DFT results

## La2Ta2O7F2 (space group No. 12)
r²SCAN results
εs: 27.5

## Sr4GeP4 (space group No. 218)
r²SCAN and r²SCAN+rVV10 results
εs: 15.2

## Rb5Li6B11O22 (space group No. 5)
r²SCAN results
optical permittivity ε_opt: 2.37
lattice contribution to the permittivity ε_latt: 4.46
n: 1.54
n_max − n_min: 0.033
optical reflectivity at photon energies below Eg: 0.045
electronic polarisability: 40.8 Å³ per formula unit

## CsCuO (space group No. 63), hole transport
HSE06 with spin–orbit coupling results
thermoelectric power (TEP) at 300 K with doping of 1e+18 per cubic centimetre: 580 μV K⁻¹
thermoelectric power (TEP) at 300 K with doping of 1e+19 per cubic centimetre: 384 μV K⁻¹
thermoelectric power (TEP) at 300 K with doping of 1e+20 per cubic centimetre: 200 μV K⁻¹
thermoelectric power (TEP) at 300 K with doping of 1e+21 per cubic centimetre: 74 μV K⁻¹

## chalcopyrite CuInS2 (space group I-42d)
r²SCAN with spin–orbit coupling results
remark: The undoped crystal's own electrons and holes change the coefficient by 10 μV/K or more up to 10¹⁹ per cm³ at 600 K and up to 10²⁰ at 900 K, and the second set's often at heavier doping and lower temperature too. Those values, of which some even have their sign reversed, hang on the gap, and on giving electrons and holes the same relaxation time. r2SCAN usually makes a gap too narrow. HSE06 gives these bands a gap of 1.19 eV
intrinsic charge-carrier density (ni, 300 K): 8e+15 cm⁻³
intrinsic charge-carrier density (ni, 600 K): 7.8e+17 cm⁻³
intrinsic charge-carrier density (ni, 900 K): 4.8e+18 cm⁻³

## YInWO6 (space group No. 102), hole transport
HSE06 with spin–orbit coupling results
thermoelectric power (TEP) at 900 K with doping of 1e+18 per cubic centimetre: 746 μV K⁻¹
thermoelectric power (TEP) at 900 K with doping of 1e+19 per cubic centimetre: 547 μV K⁻¹
thermoelectric power (TEP) at 900 K with doping of 1e+20 per cubic centimetre: 351 μV K⁻¹
thermoelectric power (TEP) at 900 K with doping of 1e+21 per cubic centimetre: 167 μV K⁻¹

## MnCr2SnO6 (space group No. 146)
r²SCAN+U and HSE06 results
position of the strongest infrared absorption band: 480 cm-1
band strength A of the most intense IR absorption: 2973 km/mol
IR intensity summed over all modes: 7788 km/mol
highest polar LO phonon frequency: 704 cm-1

## Co2MnSe4 (space group No. 227)
r²SCAN results
heat capacity per unit mass at constant volume and 298 K: 0.330 kJ/(kg K)

## CaTeO3 (calcium tellurite) (space group No. 4)
r²SCAN results
single-axis rms displacement u_rms (Ca, 298 K): 0.106 angstrom
single-axis rms displacement u_rms (Te, 298 K): 0.104 angstrom
single-axis rms displacement u_rms (O, 298 K): 0.130 angstrom

## Zr3GeN (space group No. 63)
r²SCAN results
Drude plasma frequency: 3.2 eV
r.m.s. band velocity at the Fermi level: 0.39 ×10⁶ m/s
density of states at the Fermi level for both spins: 0.45 per eV per atom
electron-phonon interaction constant λel-ph: 0.37
electron-phonon coupling parameter for transport: 0.36
phonon energy at 50% of the integrated transport EPC strength λtr: 22 meV

## CdBr2 (space group R-3m)
r²SCAN+rVV10 results
frequency of the highest phonon mode: 185 cm-1
mean phonon frequency: 104 cm-1
ΘD from the first moment of the phonon DOS: 199 K
largest phonon band gap: 0 cm-1
vibrational energy at 0 K: 19.3 meV atom⁻¹
heat capacity per unit mass at constant volume and 298 K: 0.268 kJ/(kg K)

## MAX-phase Zr2InN
r²SCAN results
thermal expansion coefficient along the a axis at 300 K: 9.6 ppm/°C
linear thermal expansion coefficient αb at 300 K: 9.6 ppm/°C
linear thermal expansion coefficient along the c axis at 300 K: 5.3 ppm/°C

## ε-tantalum mononitride (space group No. 189)
r²SCAN with spin–orbit coupling results
remark: The undoped crystal's own electrons and holes change the coefficient by 10 μV/K or more up to 10²⁰ per cm³ at 300 K, up to 10²¹ at 600 K and up to 10²¹ at 900 K, and the second set's often at heavier doping and lower temperature too. Those values, of which some even have their sign reversed, hang on the overlap, and on giving electrons and holes the same relaxation time. r2SCAN can close a real gap. HSE06 gives these bands no gap
Seebeck coefficient S of the undoped material at 300 K: -1 μV K⁻¹
Seebeck coefficient S of the undoped material at 600 K: -2 μV K⁻¹
Seebeck coefficient S of the undoped material at 900 K: -3 μV K⁻¹

## BaBi2O6 (space group No. 70)
r²SCAN results
remark: without LO-TO splitting
highest optical phonon frequency at Γ: 593 cm-1

## Ni9O10 (space group No. 2), 300 K
r²SCAN+U results
κL,a: 13 W/m-K
lattice thermal conductivity along [010]: 13 W/m-K
lattice thermal conductivity along the c axis: 11 W/m-K

## BaTe2F10 (space group No. 15)
r²SCAN+rVV10 results
mean Ba on-site force constant: 90 N/m
mean Te on-site force constant: 490 N/m
mean F on-site force constant: 122 N/m

## Cu4Mo5O17 (space group P-1), electrons
r²SCAN with spin–orbit coupling results
remark: The undoped crystal's own electrons and holes change the coefficient by 10 μV/K or more up to 10¹⁸ per cm³ at 600 K and up to 10¹⁹ at 900 K, and the second set's often at heavier doping and lower temperature too. Those values hang on the gap, and on giving electrons and holes the same relaxation time. r2SCAN usually makes a gap too narrow. HSE06 gives these bands a gap of 1.66 eV; The electrons are so heavy that they may hop rather than move in bands, which the calculation assumes
thermoelectric power (TEP) at 600 K with doping of 1e+18 per cubic centimetre: -666 μV K⁻¹
thermoelectric power (TEP) at 600 K with doping of 1e+19 per cubic centimetre: -535 μV K⁻¹
thermoelectric power (TEP) at 600 K with doping of 1e+20 per cubic centimetre: -338 μV K⁻¹
thermoelectric power (TEP) at 600 K with doping of 1e+21 per cubic centimetre: -146 μV K⁻¹

## MoMn2B4 (space group No. 71)
GGA-PBEsol results
electrical resistivity at 300 K: 13.0 μΩ cm

## Sc3AlO6 (space group No. 148), aluminum 2p core state, reference: aluminium, in space group 225
r²SCAN results
binding energy relative to the valence band maximum: 71.40 eV
chemical shift of the core level: -1.30 eV
initial-state CLS: -3.43 eV
final-state contribution to the core-level shift: 2.13 eV

## AgRh(PO4)2 (space group No. 2)
r²SCAN results
Δa/a0 in percent at a ΔV/V0 of 1%: 0.21
Δb/b (%) per 1% ΔV/V: 0.43
percentage change in lattice constant c for a volume change of 1%: 0.57

## scheelite-type calcium selenate, 600 K
r²SCAN results
grain-interior phonon thermal conductivity parallel to a at 100 nm grain size: 2.3 W/m-K
intragranular κ_lat along the b axis (grain size 100 nm): 2.3 W/m-K
lattice thermal conductivity κL of an individual 100 nm crystallite along the c axis: 1.8 W/m-K

## CdGa4Sb4Se (space group No. 160), hole transport
HSE06 with spin–orbit coupling results
thermoelectric power (TEP) at 900 K with doping of 1e+18 per cubic centimetre: 345 μV K⁻¹
thermoelectric power (TEP) at 900 K with doping of 1e+19 per cubic centimetre: 290 μV K⁻¹
thermoelectric power (TEP) at 900 K with doping of 1e+20 per cubic centimetre: 144 μV K⁻¹

## SrMn2AsP (space group No. 107)
r²SCAN results
average vibrational frequency of the strontium atoms: 88 cm-1
average vibrational frequency of the manganese atoms: 181 cm-1
average vibrational frequency of the arsenic atoms: 153 cm-1
average vibrational frequency of the phosphorus atoms: 244 cm-1

## ScSbSe3 (space group No. 11), n-type carriers
HSE06 with spin–orbit coupling results
maximum PF/τ at 300 K: 6.2 ×10¹⁰ W/(m K² s)
maximum PF/τ at 600 K: 13 ×10¹⁰ W/(m K² s)
maximum PF/τ at 900 K: 20 ×10¹⁰ W/(m K² s)

## reidite (ZrSiO4) (space group I41/a), at 600 K
r²SCAN results
3rd-order/2nd-order force ratio in percent for thermal displacements with classical statistics: 16
four-phonon percentage of the total scattering rate of heat-carrying phonons: 5
wave-like tunneling share of κL in percent: 8

## KN5 (potassium pentazolate) (space group No. 62)
r²SCAN results
average LO phonon energy: 22 meV

## BaP8 (space group No. 2), n-type carriers
r²SCAN with spin–orbit coupling results
remark: The undoped crystal's own electrons and holes change the coefficient by 10 μV/K or more up to 10¹⁸ per cm³ at 900 K, and the second set's often at heavier doping and lower temperature too. Those values hang on the gap, and on giving electrons and holes the same relaxation time. r2SCAN usually makes a gap too narrow. HSE06 gives these bands a gap of 1.44 eV
thermoelectric power (TEP) at 900 K with doping of 1e+18 per cubic centimetre: -532 μV K⁻¹
thermoelectric power (TEP) at 900 K with doping of 1e+19 per cubic centimetre: -482 μV K⁻¹
thermoelectric power (TEP) at 900 K with doping of 1e+20 per cubic centimetre: -290 μV K⁻¹
thermoelectric power (TEP) at 900 K with doping of 1e+21 per cubic centimetre: -118 μV K⁻¹

## Bi2ScInO6 (space group No. 146)
r²SCAN results
single-axis rms displacement u_rms (Bi, 0 K): 0.033 angstrom
single-axis rms displacement u_rms (Sc, 0 K): 0.041 angstrom
single-axis rms displacement u_rms (In, 0 K): 0.033 angstrom
single-axis rms displacement u_rms (O, 0 K): 0.059 angstrom

## CaRuO3 (space group Cmcm), at 300 K
r²SCAN results
frequency at which the normalised accumulated lattice thermal conductivity for 100 nm crystallites reaches 50%: 145 cm-1
frequency at which the normalised accumulated lattice thermal conductivity for 100 nm crystallites reaches 90%: 393 cm-1

## YAgTeSe (space group No. 35), 300 K
r²SCAN+rVV10 results
phonon frequency below which 50% of the heat is carried: 26 cm-1
phonon frequency below which 90% of the heat is carried: 147 cm-1

## tiemannite (mercuric selenide), n-type carriers
HSE06 with spin–orbit coupling results
maximum PF/τ at 300 K: 0.67 ×10¹⁰ W/(m K² s)
maximum PF/τ at 600 K: 2.0 ×10¹⁰ W/(m K² s)
maximum PF/τ at 900 K: 4.0 ×10¹⁰ W/(m K² s)

## HfGeO4 (hafnium germanate) (space group No. 141)
r²SCAN results
volume: 11.6 Å^3/atom
lab value: HfGeO4 (I41/a): volume = 10.34 Å³/atom (diffraction)